| crystal | symmetry | functional | result | lab value |
|---|---|---|---|---|
| V2O3(OH) | P2_1 | r2SCAN+U+rVV10 | heat of formation -2.21 eV/atom | - |
| Bi2GeTe4 | R-3m | PBEsol | net spin moment 0.00 μB per atom | - |
| VSiO3 | R3c | r2SCAN+U | maximum local moment m_max 2.20 μB; spontaneous magnetization 0.00 T; magnetic energy difference ΔE = E_other − E_FM (lowest-energy other order) -12 meV per magnetic atom | - |
| rutile NbO2 | - | PBE | modulus of rigidity (G) 98 GPa; tensile modulus 259 GPa | NbO2 (tetragonal, I41/a): shear modulus = 97.19 GPa (296 K, Hill average from single-crystal constants, ultrasonic pulse) |
| Ni10H | P4/m | r2SCAN | volumetric mass density 9.10 g/cm^3; energy relative to the most stable decomposition products 22 meV atom⁻¹; E_coh per atom 4.42 eV/atom; total DOS at the Fermi energy 1.24 per eV per atom | - |
| antifluorite K2S | - | PBE | heat of formation -1.08 eV/atom | formation enthalpy = -380.6 kJ/mol (powder, 298.15 K, National Bureau of Standards selected value from evaluated thermochemical measurements) |
| (ClO2F)(ClF) | P1 | r2SCAN+rVV10 | calculated smallest direct band-gap energy E_g,dir 2.22 eV | - |
| Ta3Os5 | I4/mmm | PBE | net spin moment 0.00 μB per atom | - |
| ordered BaAs0.5P2.5 | Cm | r2SCAN+rVV10 | volumetric mass density 4.16 g/cm^3; energy relative to the most stable decomposition products 25 meV atom⁻¹; E_coh per atom 3.97 eV/atom | - |
| Pb(OH)2 | Pna2_1 | r2SCAN+rVV10 | heat of formation -1.09 eV/atom | Pb(OH)2 (phase not stated): formation enthalpy = -515.9 kJ/mol (298 K, precipitated) |
| MnSnO4 | P2_1/c | r2SCAN+U | volumetric mass density 6.17 g/cm^3 | - |
| RbLuTe2 | R-3m | HSE06 | calculated E_gap 2.02 eV | - |
| Zr5Sb3Se | P63/mcm | r2SCAN | heat of formation -0.96 eV/atom | - |
| cubic K3Bi | Fm-3m | r2SCAN | volumetric mass density 3.40 g/cm^3; energy relative to the most stable decomposition products 13 meV atom⁻¹; E_coh per atom 1.71 eV/atom | K3Bi (hexagonal, P63/mmc): density = 2.98 g/cm³ (calculated (X-ray) density) |
| KFeCr2Se4 | R-3m | r2SCAN | heat of formation -0.79 eV/atom | - |
| CaFe2Si2 | I4/mmm | r2SCAN | calculated E_gap 0.00 eV | - |